First-principles data

* InSnTe in R3̄m, #166: r²SCAN magnetic moment per atom 0.0 μ_B/atom
* TlCdICl₂ in Pnma, #62: r²SCAN compression modulus 22 GPa
* Li4Pt5O12 in C2/c: DD-r2SCANH with spin-orbit coupling Eg^dir − Eg (DD-r2SCANH) 0.00 eV
* Ba₂ScAlTe₄Se in Cmc2₁, #36: r2SCAN+rVV10 magnetic moment per atom 0.0 μ_B/atom
* cubic Mn₂RuGa: r²SCAN density 8.40 g/cc, energy relative to competing phases -43 meV/atom, cohesion energy 4.19 eV/atom, DOS at the Fermi level 0.34 per eV per atom
* BaCo2S3 in Cmcm: r²SCAN volume 22 Å^3/atom
* EuHgSnS₄ in Ama2, #40: r2SCAN+rVV10 volume 25 Å^3/atom
* Ra2TiTcO6 in Amm2: r²SCAN density 8.44 g/cc, energy relative to competing phases 21 meV/atom, cohesion energy 5.88 eV/atom
* KTl₂NbTe₄ in I4̄2m, #121: r2SCAN+rVV10 volume 36 Å^3/atom
* PtSeS in P3m1: r²SCAN E_form -0.4 eV/atom
* Li₂CuTaTe₄ in P222, #16: r2SCAN+rVV10 volume 29 Å^3/atom
* beryllium metaphosphate in P2₁/c, #14: r²SCAN calculated direct gap Eg^dir 7.01 eV
* Cs₂Li₂TiSe₄ in P4₂/mcm, #132: r2SCAN+rVV10 density 4.00 g/cc, cohesion energy 3.79 eV/atom
* LiRh₃ in Imm2, #44: GGA-PBE E_form -0.1 eV/atom
* AcNbO₄ in I4₁/a, #88: PBE0 volume 15 Å^3/atom
* Pa₂Mo₂O₁₁ in C2/m, #12: r²SCAN density 4.71 g/cc, energy relative to competing phases 14 meV/atom, cohesion energy 6.54 eV/atom
* Rb₃RuO₄ in I4̄2m, #121: r²SCAN largest atomic magnetic moment 0.48 μ_B, magnetisation μ0M 0.00 T, magnetic energy difference ΔE = E_other − EFM (lowest-energy other order) -2 meV per magnetic atom
* Ag₃Cu₃Mn₂O₁₀ in P1̄, #2: r2SCAN+U density 5.78 g/cc, energy relative to competing phases 42 meV/atom
* Hf₉Se in P6̄m2, #187, compare: mixture: GGA-PBEsol volume V from the PBE functional revised for solids (PBEsol) 21.24 Å^3/atom, PBEsol formation enthalpy ΔHf at 0 K -0.220 eV/atom
* CsBiP₂O₇ in Cm, #8: r²SCAN magnetic moment per atom 0.0 μ_B/atom
* YMgCu4 in F-43m: GGA-PBE compression modulus 93 GPa
* hexagonal yttrium oxide sulfide: PBEsol, harmonic lowest non-acoustic phonon frequency at Γ using the PBEsol functional (negative values denote imaginary modes) 141 cm-1, ω_max(Γ) (PBEsol, no NAC) 460 cm-1, PBEsol frequency of the softest cell-doubling mode (negative values denote imaginary modes) 82 cm-1, PBEsol frequency of the most unstable phonon mode (negative, or 0 if no mode is unstable) 0 cm-1, maximum phonon frequency (PBEsol) 559 cm-1, mean vibrational frequency calculated with the PBEsol functional 287 cm-1
* LiCoO2 in Cccm: r2SCAN+U volume 8 Å^3/atom [experiment: LiCoO2 (R-3m): volume = 8.04 Å³/atom (298 K, diffraction)]
* Fe₇O₁₀ in P1̄, #2: r2SCAN+U E_form -1.6 eV/atom